Computed values

We ran DFT-PBEsol on CsCl-type PdLi (space group Pm-3m) (+1% biaxial strain in the (001) plane) and found that its theoretical band gap is 0.0 eV.

When H2NiO2 (space group P-3m1) (+0.75% biaxial strain in the (0001) plane) is calculated with rev-vdW-DF2, the largest spin moment on one atom is 1.588 μB, the energy relative to the unstrained cell is 0.426 meV/atom and the mean in-plane stress, positive in tension is 1.606 GPa. In the lab, unstrained H2NiO2 (beta, brucite type, P-3m1) shows an ordered moment of 2 μB (powder, for Ni, neutron diffraction).